* beryllium cadmium sulfide (BeCd₃S₄) (P-43m, cubic), Bi_S, 1 in 16: HSE06 (remark: doubtful: it includes the strain energy of another functional's geometry) substitution energy 3.5 eV
* scandium oxide (Sc₃O) (P6₃/mcm, hexagonal), neutral Cᵢ, 24-atom cell: HISS density of states within about 0.4 eV of the Fermi level 0.647 states/eV per atom
* chalcopyrite MgSiAs₂, Fe_Mg, 1 in 10: PBEsol (remark: doubtful) theoretical widest gap near the Fermi level 0.415 eV [experiment: undoped MgSiAs2 (I-42d): band gap 1.83 eV]
* CuBa₂Ge₂O₇(100) surface (P-42₁m, tetragonal), 8.5 Å film: r2SCAN+rVV10 electron affinity 3.3 eV
* MnAl (Pm-3m), Co substituting for Al, 1 in 16: HSE06 density of states within about 0.4 eV of the Fermi level 0.301 states/eV per atom, spin polarisation near the Fermi level -43.13 %, net spin moment of the cell 59.51 μB, largest spin moment on one atom 3.838 μB
* I (Cmcm, orthorhombic), Se_I (site 2 of 2), 1 in 32: MN15 net spin moment of the cell 1 μB, largest spin moment on one atom 0.472 μB
* Ga₃PAs₂ (P3m1, trigonal), neutral Va_As (site 1 of 4), 36-atom cell, from the pure elements: PET-OMat-S (machine-learned potential) formation energy 2.8 eV
* FeZn2 (I4/mmm), (110) surface, 5.5 Å film: PBEsol+DMFT largest lasting moment of a d shell in the paramagnet 2.232 μB, largest instantaneous moment of a d shell 2.492 μB